According to DFT-r2SCAN, Cu₃Hf₈YLaCa₃SrTe₆ in I4/mmm, no. 139 has a ΔH_f of -1.0 eV per atom. According to r2SCAN+rVV10, GeNCl in R3m, no. 160 has a ΔH_f of -0.4 eV per atom. At the DFT-r2SCAN level, intermetallic Pd₅Tl₃ in Cmcm, no. 63 shows a ΔH_f of -0.3 eV per atom. According to r2SCAN+rVV10, KScTeS in R3m has a ΔH_f of -1.7 eV per atom. According to DFT-r2SCAN, the yttrium rhodium boride YRh₂B₂ in Fddd, no. 70 has a ΔH_f of -0.8 eV per atom. At the DFT-r2SCAN level, the copper niobium oxide Cu₂Nb₄O₁₁ in P1, no. 1 shows a ΔH_f of -2.4 eV per atom. According to r2SCAN+rVV10, Ba2La2ThSb3S2 in I4/mmm has a ΔH_f of -1.8 eV per atom. At the DFT-r2SCAN level, WCa₂TeO₈ in Pnc2, no. 30 shows a ΔH_f of -2.4 eV per atom. At the DFT-r2SCAN level, titanium disilicide (TiSi₂) in Immm, no. 71 shows a ΔH_f of -0.3 eV per atom. As measured, TiSi2 (orthorhombic, Fddd) has a formation enthalpy of -42.9 kcal/mol. According to DFT-r2SCAN, MgLa₂GeO₆ in R3̄, no. 148 has a ΔH_f of -3.1 eV per atom. At the r2SCAN+U level, ferric arsenate (FeAsO₄) in P1̄, no. 2 shows a ΔH_f of -1.5 eV per atom. When FeAsO4 (P21/c) is measured, the formation enthalpy is -899 kJ/mol (298.15 K, calorimetry). At the DFT-r2SCAN level, CuPt2Ru2IrO12 in Cmmm shows a ΔH_f of -0.9 eV per atom. At the DFT-r2SCAN level, the barium osmium oxide Ba₂OsO₆ in P3̄m1, no. 164 shows a ΔH_f of -2.1 eV per atom. At the r2SCAN+rVV10 level, AgCl in F-43m shows a ΔH_f of -0.6 eV per atom. As measured, AgCl (Fm-3m) has a formation enthalpy of -30.4 kcal/mol (298 K). According to r2SCAN+rVV10, aluminium sulfide (Al₂S₃) in R3̄c, no. 167 has a ΔH_f of -1.2 eV per atom. When Al2S3 (P61) is measured, the formation enthalpy is -724 kJ/mol (single crystal, 298 K). According to DFT-r2SCAN, SrB₅C₂N₂H₃ in Cmc2₁, no. 36 has a ΔH_f of -0.6 eV per atom.